{"formula": "tetragonal TaVP2O10", "sg": "P4mm, no. 99", "xc": "DFT (r2SCAN)", "volume [Å³ per atom]": 12}
{"formula": "trigonal SiSn", "sg": "P3m1, no. 156", "xc": "DFT-PBEsol", "energy of formation [eV per atom]": 0.1}
{"formula": "rhombohedral WMoO6", "sg": "R3m, no. 160", "xc": "DFT (LDA)", "remark": "doubtful", "hole mass (harmonic mean over directions) [m_e]": 1.682}
{"formula": "monoclinic C8H2Cl4O4", "sg": "C2/m, no. 12", "xc": "DD-r²SCANH", "calculated smallest direct gap [eV]": 6.470}
{"formula": "BaRh3Sn2", "sg": "P6/mmm", "xc": "SevenNet-0 (machine-learned potential)", "volume [Å³ per atom]": 22}
{"formula": "C49 ZrSi2", "xc": "DFT (LDA)", "density of states within about 0.2 eV of the Fermi level [states/eV per atom]": 0.223}
{"formula": "Cd5HgS3TeSe2", "sg": "Cm", "case": "-2.4% biaxial strain in the (001) plane", "xc": "Stillinger-Weber (force field)", "energy relative to the unstrained cell [meV/atom]": 10.43, "mean in-plane stress, positive in tension [GPa]": -2.635}
{"formula": "monoclinic Ba3Zn2Sn4", "sg": "C2/m, no. 12", "case": "+1% biaxial strain in the (001) plane", "xc": "DFT (r2SCAN)", "density of states within about 0.2 eV of the Fermi level [states/eV per atom]": 0.246, "energy relative to the unstrained cell [meV/atom]": 1.737, "mean in-plane stress, positive in tension [GPa]": 0.863}
{"formula": "monoclinic SnSi3C2Ge2", "sg": "Cm, no. 8", "xc": "DFT-PBEsol", "energy of formation [eV per atom]": 0.3}
{"formula": "Cs3Bi", "sg": "P63/mmc", "xc": "mBEEF", "calculated smallest direct gap [eV]": 0.438}
{"formula": "orthorhombic MgV2O5", "sg": "Cmcm, no. 63", "case": "-2.4% uniaxial strain along [001]", "xc": "hybrid DFT (HSE06)", "calculated band gap [eV]": 3.5}
{"formula": "Rh6CuNiAl4", "sg": "I4/mmm", "case": "+1.2% biaxial strain in the (001) plane", "xc": "DFT-PBEsol", "lattice constant a [Å]": 4.240, "lattice constant c [Å]": 17.40, "density [g/cm³]": 9.001, "mean distance to the nearest neighbour [Å]": 2.553, "shortest distance from Al to its first shell of neighbours [Å]": 2.538, "longest distance from Al to its first shell of neighbours [Å]": 3.026}
{"formula": "triclinic CaAuF5", "sg": "P-1, no. 2", "xc": "DFT (r2SCAN)", "elastic Debye temperature [K]": 208.0}
{"formula": "cubic SrScO3", "sg": "Pm-3m, no. 221", "xc": "MACE-MPA-0 (machine-learned potential)", "volume [Å³ per atom]": 14}
{"formula": "monoclinic Rb3KCu2As2", "sg": "Pm, no. 6", "case": "on the lattice of Rb3KCu2P2", "xc": "DD-PBE0", "calculated band gap [eV]": 2.0}
{"formula": "orthorhombic BiSBr", "sg": "Pnma, no. 62", "case": "on the lattice of BiSI", "xc": "PBE0@PBE", "calculated smallest direct gap [eV]": 3.481, "experimental value": "BiSBr (Pnma): smallest direct gap = 2.03 eV (film, photothermal deflection spectroscopy)"}
{"formula": "monoclinic PtV2Te6", "sg": "C2/m, no. 12", "xc": "MS-B86bl", "density of states within about 0.2 eV of the Fermi level [states/eV per atom]": 0.628}
{"formula": "triclinic C9H11ClN2O", "sg": "P-1, no. 2", "case": "at 1.5 GPa", "xc": "HSE06+D3", "lattice constant a [Å]": 6.771, "lattice constant b [Å]": 8.688, "lattice constant c [Å]": 8.593, "density [g/cm³]": 1.512, "mean distance to the nearest neighbour [Å]": 1.126, "shortest distance from O to its first shell of neighbours [Å]": 0.978, "experimental value": "C9H11ClN2O (P-1): a = 7.275, b = 8.882, c = 9.323 Å (single crystal, 293 K, single-crystal X-ray diffraction, on the paper's own axes)"}
{"formula": "LaYO3", "sg": "R-3", "xc": "DFT (r2SCAN)", "volume [Å³ per atom]": 16}
{"formula": "orthorhombic Rh5Cu2", "sg": "Immm, no. 71", "case": "+2.4% uniaxial strain along [001]", "xc": "HSE12s", "calculated band gap [eV]": 0.0}
{"formula": "rhombohedral Mg2HgZnTe4", "sg": "R3m, no. 160", "xc": "DFT-PBEsol", "lowest optical phonon at the zone centre (negative if imaginary) [cm⁻¹]": 20.59}
{"formula": "Mo3Rh", "sg": "Pm-3n", "xc": "PET-OMat-S (machine-learned potential)", "volume [Å³ per atom]": 15}
{"formula": "HfV2N", "sg": "P4/nmm", "xc": "hybrid DFT (HSE06)", "volume [Å³ per atom]": 13}
{"formula": "orthorhombic Cu2O", "sg": "Imma, no. 74", "case": "-0.5% biaxial strain in the (010) plane", "xc": "DFT (r2SCAN)", "calculated band gap [eV]": 0.0, "experimental value": "unstrained Cu2O (cuprite, cubic Pn-3m): optical gap = 2.0 eV (single crystal, 300 K, Cu K-edge RIXS)"}